Simulation summary

compound, symmetry, case, theory, remark, result, observed
CaPS2Br, C2/m, -, rev-vdW-DF2, -, directionally averaged hole effective mass (harmonic mean) 1.959 m0, -
CsHHfF6, P1, -, GGA-PBEsol, doubtful, directionally averaged hole effective mass (harmonic mean) 6.643 m0, -
Cd3Ir2Ag, P4/mmm, -, r²SCAN, -, atomic volume 17.1 Å3/atom, -
In2GeS, R-3m, -, PET-MAD-S 1.6 (machine-learned potential), without LO-TO splitting, highest Γ-point phonon frequency 173 cm^-1, -
ScAgSeTe, R-3m, -, DD-r2SCANH, -, computed E_g^dir 1.991 eV, -
Ti-Ta compound TiTa4, R-3m, "under biaxial strain of -3.6% in the (0001) plane, other dimensions fixed", LDA, -, electronic DOS in a window of about ±0.2 eV centered on the Fermi energy 1.476 states/eV per atom; energy relative to the unstrained structure 65.33 meV per atom; average in-plane stress (tensile positive) -18.09 GPa, -
Sr2CdCu, R3m, -, HSE, doubtful: it includes the strain energy of another functional's geometry, formation energy -0.13 eV per atom, -
In2GaF5, I4mm, "+2% uniaxial strain along [110], other dimensions held", rVV10, -, computed band gap E_g 2.68 eV, -
ordered Ge0.4Sn0.6, R3m, -, r²SCAN, without LO-TO splitting, highest Γ-point phonon frequency 228 cm^-1, -
HfTiCN, R3m, at 7.5 GPa, r2SCAN+rVV10, -, computed band gap E_g 0.00 eV, -
ScCuOTe, P4/nmm, -, LDA, -, atomic volume 15.7 Å3/atom, -
TeSnO4, P2_13, -, CHGNet 0.3.0 (machine-learned potential), without LO-TO splitting, highest Γ-point phonon frequency 699 cm^-1, -
SrMgAg2AlIn, C2/m, -, GGA-PBEsol, -, polycrystalline longitudinal sound velocity 3.974 km s⁻¹; polycrystalline transverse sound velocity 2.189 km s⁻¹; Θ_D (elastic) 255.5 K, -
Ba2Ca4SeS5, C2/m, -, evGW@r2SCAN, -, computed band gap E_g 4.34 eV, -
trigonal BaSi2, P-3m1, +1.5% biaxial strain in the (0001) plane, HSE, -, computed band gap E_g 0.00 eV, unstrained BaSi2 (Pnma): band gap 1.24 eV (diffuse reflectance)
Ir-Rh-Ni compound IrRh5Ni3, P31m, -, PBEsol+DMFT, -, largest long-lived d-shell local moment in the paramagnetic state 0.258 Bohr magnetons; maximum equal-time d-shell moment 1.296 Bohr magnetons; QP mass enhancement 1.507, -
Y-Mo-Ga compound YMoGa, P4/nmm, -, HSE, -, formation energy -0.37 eV per atom, -
Ti-Nb-Zn compound TiNbZn2, P4/mmm, -, HSE12, -, softest optical mode frequency at q = 0 (negative if unstable) 166.0 cm^-1, -
K2Cd2F4BrCl, I4mm, -, r2SCAN+D4, -, formation energy -2.36 eV per atom, -
OsHBr6, C2/m, -, TPSSh, -, computed band gap E_g 1.03 eV, -
actinium gallium fluoride AcGaF6, R-3m, -, GGA-PBEsol, -, shear modulus (VRH average) 41.35 GPa; VRH-averaged elastic modulus E 110.1 GPa; C11 163.0 GPa; C12 82.99 GPa; C13 66.16 GPa, -
Sr-Mg-La compound SrMg2La, P4/mmm, -, LDA, -, atomic volume 31.0 Å3/atom, -
osmium palladium arsenide OsPdAs, F-43m, -, r2SCAN+SOC, -, atomic volume 16.0 Å3/atom, -
ordered AgGe0.5Sn0.5, P4/mmm, -, LDA, -, formation energy 0.13 eV per atom, -